When Ba3Al2Si2 (Immm) is measured, the volume is 29.86 Å³/atom (diffraction). Ba3Al2Si2 (space group Immm, orthorhombic) was studied in r²SCAN+rVV10, where its cell volume per atom equals 31.2 Å³ per atom.

Measurements on HfO2 (P21/c) find a volume of 11.53 Å³/atom (diffraction). Within HSE06, rutile HfO2 is found to have a cell volume per atom of 12.6 Å³ per atom.

ZrRh31 (space group Pm-3m, cubic) (ISPIN = 1) was studied in r2SCAN, where its cell volume per atom equals 13.9 Å³ per atom.

Experiment gives Gd3Zn11 (Immm) a volume of 18.25 Å³/atom (diffraction). Gd3Zn11 (space group Immm, orthorhombic) was studied in r2SCAN, where its cell volume per atom equals 17.7 Å³ per atom.